[PBEsol] GdYbAl2O6 in P-3m1, pressurized to 10 GPa: V/N = 11 Å^3/atom
[RPBE] inverse Heusler Mn2CoSi (remark: doubtful): V/N = 11 Å^3/atom
[PBEsol] SiPbN2F2 in Cmmm, pressurized to 5 GPa: V/N = 11 Å^3/atom
[PBE] ZrN in P63/mmc: V/N = 12 Å^3/atom; vs experimental value: ZrN (Fm-3m): volume 11.99 Å³/atom (diffraction)
[MACE-MPA-0+D3(BJ) (machine-learned potential)] Rb6OBr4 in R-3c: V/N = 37 Å^3/atom; vs experimental value: volume 36.95 Å³/atom (diffraction)
[PBEsol] MgZnO2 in P3m1, (0001) in-plane biaxial strain of +1.5%: V/N = 12 Å^3/atom
[optB88-vdW] Ti2S3Se in P3m1: V/N = 21 Å^3/atom
[r2SCAN] rock-salt GeC in Fm-3m: V/N = 10 Å^3/atom
[LDA] TaNbW2S8 in Cmmm: V/N = 19 Å^3/atom
[PET-OMat-S (machine-learned potential)] TaWC2 in R-3m, +3.6% uniaxial strain along [0001]: V/N = 11 Å^3/atom
[optB88-vdW] Sn8S3Se3Te2 in Pm: V/N = 30 Å^3/atom
[MACE-MPA-0+D3(BJ) (machine-learned potential)] Cd4Mg3ZnTe8 in I-4m2, pressurized to 1 GPa: V/N = 33 Å^3/atom
[PBEsol] Sn2SeTe in R-3m: V/N = 28 Å^3/atom
[optB88-vdW] Y2CoAg in P4/mmm: V/N = 21 Å^3/atom
[PET-OMAD-S (machine-learned potential)] Cs2PbSnCl6 in P4/mmm: V/N = 34 Å^3/atom
[LDA] Rb5AgTe3 in P-62m: V/N = 42 Å^3/atom
[PET-OMat-S (machine-learned potential)] FeCoB in Ima2, (001) in-plane biaxial strain of -1.5%: V/N = 9 Å^3/atom
[PET-MAD-S 1.6+D3(BJ) (machine-learned potential)] WMo3Se8 in P-6m2, [1-100] axis strained uniaxially by -1%: V/N = 21 Å^3/atom
[PBEsol] Y3Sc2GaN6 in P3m1: V/N = 12 Å^3/atom
[MACE-MPA-0+D3(BJ) (machine-learned potential)] ScAlO3 in R32, (11-20) in-plane biaxial strain of -1.5%: V/N = 10 Å^3/atom; vs experimental value: unstrained ScAlO3 (Pnma): volume 9.30 Å³/atom (283 K, diffraction)
[r2SCAN] α-NiS in P63/mmc, +1.2% biaxial strain in the (0001) plane: V/N = 13 Å^3/atom; vs experimental value: unstrained NiS (P63/mmc): volume 13.60 Å³/atom (diffraction)
[PBE+U] Mn6CoHgO12 in R-3: V/N = 10 Å^3/atom
[MACE-MPA-0 (machine-learned potential)] GeSi3 in Pm, (001) in-plane biaxial strain of -3%: V/N = 20 Å^3/atom
[MACE-MPA-0+D3(BJ) (machine-learned potential)] Sn4S5Se3 in Cm: V/N = 23 Å^3/atom